Computed values

periclase (magnesia); PBEsol; lattice constant a: 4.210 Å; density: 3.588 g/cm³; mean distance to the nearest neighbour: 2.105 Å; mean distance from O to its 6 nearest neighbours: 2.105 Å; vs expt.: a = 4.212 Å (single crystal), density = 3.56 g/cm³ (periclase)
GaAl3S6 [Cm]; PBEsol; lattice constant a: 15.24 Å; lattice constant b: 3.597 Å; lattice constant c: 6.956 Å; density: 3.065 g/cm³; mean distance to the nearest neighbour: 2.287 Å; β of the conventional cell: 102.9 °
trigonal intermetallic TiTa₂Co₉ [P3m1], Ru_{Co} (site 1 of 5), 11.1% Ru substitution; PBEsol; lattice constant a: 4.649 Å; lattice constant c: 7.663 Å; mean distance from the doped site to its 6 nearest neighbours: 2.383 Å; change in volume per atom: 2.264 %
tetragonal diplatinum silicide, Ir_{Pt}, 1 out of 16; PBEsol; lattice constant a: 4.013 Å; lattice constant c: 5.660 Å; mean distance from the doped site to its 10 nearest neighbours: 2.676 Å; change in volume per atom: -0.679 %
trigonal titanium tantalum aluminum carbide (Ti₃Ta₃Al₂C₄) [P3̄m1], Zr_{Ta} (6-fold site), 1 out of 12; PBEsol; lattice constant a: 3.087 Å; lattice constant c: 18.64 Å; mean distance from the doped site to its 6 nearest neighbours: 2.269 Å; change in volume per atom: 0.713 %
Ta3Nb2C5 [I4/mmm]; PBE; lattice constant a: 3.170 Å; lattice constant c: 22.39 Å
CoSBr, 2D sheet; PBE; lattice constant a: 3.402 Å; lattice constant b: 4.417 Å; mean distance to the nearest neighbour: 2.293 Å; height between the outermost atoms: 5.431 Å; mean distance from Co to its 6 nearest neighbours: 2.308 Å
tetragonal gallium molybdenum oxide (Ga₂MoO₆) [P4₂/mnm], Si_{Ga}, 1 out of 8; PBE; lattice constant a: 4.597 Å; lattice constant c: 8.936 Å; mean distance from the doped site to its 6 nearest neighbours: 1.835 Å; change in volume per atom: -2.037 %
orthorhombic hafnium titanium carbide (Hf₂TiC₃) [Immm]; PBEsol; lattice constant a: 3.193 Å; lattice constant b: 4.524 Å; lattice constant c: 9.567 Å; density: 10.60 g/cm³; mean distance to the nearest neighbour: 2.235 Å; shortest distance between two atoms: 2.217 Å
monoclinic ordered Sn₀.₁₂₅Si₀.₃₇₅Ge₀.₅ [Cm]; PBE; lattice constant a: 7.047 Å; lattice constant b: 4.069 Å; lattice constant c: 26.73 Å
Pd2GeSi [Pmc21], Ni substituting for Si, 1 in 8; PBE; lattice constant a: 3.403 Å; lattice constant b: 6.419 Å; lattice constant c: 5.741 Å; mean distance from the doped site to its 8 nearest neighbours: 2.655 Å; change in volume per atom: -0.951 %
orthorhombic ordered Si₀.₅Ge₀.₅ [Pmma]; PBE; lattice constant a: 3.957 Å; lattice constant b: 3.964 Å; lattice constant c: 5.604 Å; density: 3.805 g/cm³; mean distance to the nearest neighbour: 2.406 Å; mean distance from Ge to its 4 nearest neighbours: 2.446 Å
GeCSi6 [R3], Ga substituting for Ge, 1 in 4; PBE; lattice constant a: 8.933 Å; lattice constant c: 5.558 Å; mean distance from the doped site to its 4 nearest neighbours: 2.305 Å; change in volume per atom: -0.236 %
wurtzite cadmium(II) oxide; PBEsol; lattice constant a: 3.635 Å; lattice constant c: 5.671 Å; density: 6.573 g/cm³; mean distance to the nearest neighbour: 2.189 Å; shortest distance between two atoms: 2.189 Å; vs expt.: CdO (rock-salt, Fm-3m): density = 8.15 g/cm³
monoclinic vanadium rhenium silicide (VReSi₄) [C2/m]; PBEsol; lattice constant a: 8.277 Å; lattice constant b: 3.133 Å; lattice constant c: 6.299 Å; density: 7.679 g/cm³; mean distance to the nearest neighbour: 2.523 Å; β of the conventional cell: 112.3 °
WSeTe [P-6m2], Ta substituting for W (next to 6 Te), 12.5% Ta; rev-vdW-DF2; lattice constant a: 3.427 Å; lattice constant c: 13.67 Å; mean distance from the doped site to its 6 nearest neighbours: 2.777 Å; change in volume per atom: 1.096 %
hexagonal intermetallic Co₃Ga [P6₃/mmc]; PBEsol; lattice constant a: 5.007 Å; lattice constant c: 4.045 Å
Ca2AuAs [Immm], under -3% of biaxial strain in the (110) plane (on the ordered crystal's own axes); PBEsol; lattice constant a: 4.904 Å; lattice constant b: 5.171 Å; lattice constant c: 6.936 Å
tetragonal intermetallic Fe₂Ni [I4/mmm], Cr_{Fe}, biaxial ε_∥ = -2% on (001), 25% Cr; PBE (remark: doubtful); lattice constant a: 2.439 Å; lattice constant c: 11.29 Å; mean distance from the doped site to its 12 nearest neighbours: 2.519 Å; change in volume per atom: -0.073 %
PaBr4 [I41/amd]; PBEsol; lattice constant a: 8.757 Å; lattice constant c: 7.931 Å; density: 6.014 g/cm³; mean distance to the nearest neighbour: 2.810 Å; shortest distance between two atoms: 2.810 Å; vs expt.: a = 8.824, c = 7.957 Å (diffraction), density = 5.9 g/cm³ (298 K)
rhombohedral Li₂CdSiGe₂ [R3m]; PBE; lattice constant a: 4.345 Å; lattice constant c: 21.24 Å
α-lithium nitride, Mn_{Li} (2-fold site), +1% (0001) epitaxial strain, dopant fraction 1/24; PBEsol; lattice constant a: 3.645 Å; lattice constant c: 3.840 Å; mean distance from the doped site to its 2 nearest neighbours: 1.880 Å; change in volume per atom: -0.129 %
M'-YTaO4 [P2/c]; PBE; lattice constant a: 5.145 Å; lattice constant b: 5.536 Å; lattice constant c: 5.333 Å; vs expt.: a = 5.109, c = 5.296 Å (powder, synchrotron X-ray diffraction, on the paper's own axes)
marcasite-type copper diselenide, Cd_{Cu}, 1 out of 8; PBEsol; lattice constant a: 5.008 Å; lattice constant b: 6.189 Å; lattice constant c: 3.779 Å; mean distance from the doped site to its 6 nearest neighbours: 2.754 Å; change in volume per atom: 3.477 %